According to PET-OMat-S (machine-learned potential), Nb₂ZnB₆ (P6/mmm) (remark: without LO-TO splitting) has a highest Γ-point phonon frequency of 868 cm-1. At the LAK level, NbCrBa₂SO₅ (I4mm) (remark: not the ground state) shows a maximum atom-resolved spin moment of 2.839 μB. According to PET-OMat-S (machine-learned potential), NaAlS2 (P-3m1) has an incompressibility of 58 GPa. At the GGA-PBEsol level, Pd4Ni (I4/mmm) (+2% uniaxial strain along [110]) (remark: without LO-TO splitting) shows a highest Γ-point phonon frequency of 245 cm-1. At the r²SCAN level, ilmenite-type SnCdO₃ (+1.2% biaxial strain in the (10-10) plane) shows a V/N of 13.2 Å³ per atom. According to RPA@r²SCAN, HfTi₄C₄ (I4/m) has an E_f of -0.87 eV atom⁻¹. At the r²SCAN level, TaTlBa₂O₆ (Fm3̄m) shows a V/N of 15.0 Å³ per atom. At the HSE06 level, AuTa (P2₁/m) (on the lattice of VAu) (remark: doubtful) shows a DOS within ~0.2 eV of E_F of 0.535 states/eV per atom. At the Stillinger-Weber (force field) level, Cd₄SSe₂Te (Cm) shows a polycrystalline shear modulus in the Voigt-Reuss-Hill approximation of 29.21 GPa, a Young's modulus E in the Hill approximation of 73.75 GPa, an ω_max(Γ) of the simulation cell of 356.1 cm-1, a Voigt-Reuss-Hill Poisson ratio ν_VRH of 0.263, a polycrystalline longitudinal sound velocity of 4.021 km s⁻¹ and a v_t (polycrystal) of 2.282 km s⁻¹. According to GGA-PBEsol, CdAl4P4Se (R3m) has a hole effective mass m_h* harmonically averaged over directions of 0.421 m₀, a polycrystalline shear modulus in the Voigt-Reuss-Hill approximation of 37.26 GPa, a Young's modulus E in the Hill approximation of 96.60 GPa, a C11 of 135.3 GPa and a C12 of 51.82 GPa. At the HISS level, Ru2CoCu (R-3m) shows a DOS within ~0.2 eV of E_F of 0.412 states/eV per atom, an electron spin polarization in an energy window around E_F of -31.16 % and a maximum atom-resolved spin moment of 2.094 μB. At the GGA-PBEsol level, MgTe (F-43m) (+2% uniaxial strain along [110], other dimensions held) shows an energy difference ΔE with respect to the unstrained lattice of 2.210 meV per atom and an applied uniaxial stress (σ > 0 for tension) of 1.072 GPa. At the HSE06 level, ZnCaOS (P6₃mc) (+0.75% uniaxial strain along [11-20]) shows a calculated bandgap energy of 4.04 eV. In experiments on unstrained ZnCaOS (P63mc), the band gap is 4.27 eV (powder, diffuse reflectance). According to PBE0, cubic Sr2Si (Fm-3m) has a calculated bandgap energy of 1.40 eV. According to HSE06, SrAg2Se2 (P-3m1) has a calculated bandgap energy of 1.46 eV. According to r²SCAN, SnS₂ (Fd3̄m) (-1.2% uniaxial strain along [001]) has an energy difference ΔE with respect to the unstrained lattice of 0.562 meV per atom and an applied uniaxial stress (σ > 0 for tension) of -0.645 GPa.